DFT (PBEsol) run on trigonal WInO4 (#164) finished: volume = 18.2 Å3/atom
rev-vdW-DF2 run on tetragonal Ag4SeF2 (#139) finished: harmonic average of the effective mass of holes over crystal directions = 0.846 m0
MS1 run on orthorhombic Mg2AgAuSe4 (#65) finished: calculated band-gap energy = 0.21 eV
r2SCAN meta-GGA run on monoclinic Sn2GeO3 (#15) finished: density ρ = 6.257 g/cm³, average nearest-neighbor distance ⟨dNN⟩ = 2.057 Å, a = 6.932 Å, cell length b = 9.339 Å, lattice constant c = 5.956 Å, β angle of the conventional unit cell = 99.74 °
PET-OMAD-S (machine-learned potential) run on hexagonal ordered Hf2Te0.5S0.5 (#187), P-6m2 ordered phase, 50% dissimilar pairs finished: volume = 21.0 Å3/atom
PET-OMat-S (machine-learned potential) run on trigonal Mn2Rh3Sb (#164), +1.5% (0001) biaxial strain finished: volume = 15.5 Å3/atom
r2SCAN+SOC run on cubic SrTaO3 finished: electronic density of states near the Fermi level (within about 0.2 eV) = 0.227 states/eV per atom
AM05 run on layered perovskite Sr2RuO4 (#139) finished: volume = 13.5 Å3/atom; vs measured: volume = 13.63 Å³/atom (295 K, diffraction)
DFT (PBEsol) run on PuNTe (P4/nmm), +1% biaxial strain in the (001) plane finished: volume = 18.4 Å3/atom
r2SCAN meta-GGA run on 2H delafossite YCuO2 finished: calculated smallest direct gap = 3.058 eV
rVV10 run on triclinic C6H12S2 (#2) finished: calculated smallest direct gap = 2.115 eV
HSE06 hybrid DFT run on monoclinic InGaAl6As8 (#8) finished: volume = 23.5 Å3/atom
HSE06 hybrid DFT run on monoclinic Pb3Sn2CdS6 (#12) finished: me* = 0.17 m0
DFT (PBEsol) run on tetragonal Cs5AuO2Te (#123), [001] axis strained uniaxially by -0.75% (remark: doubtful) finished: me* = 0.56 m0
r2SCAN meta-GGA run on cubic In2CuSn (#225), pressurized to 4 GPa finished: a = 6.996 Å, density ρ = 7.990 g/cm³, average nearest-neighbor distance ⟨dNN⟩ = 3.029 Å, mean distance between the indium site and the 8 closest atoms = 3.029 Å
r2SCANh run on trigonal MgGeZnSe3 (#156), pressurized to 1 GPa finished: volume = 20.2 Å3/atom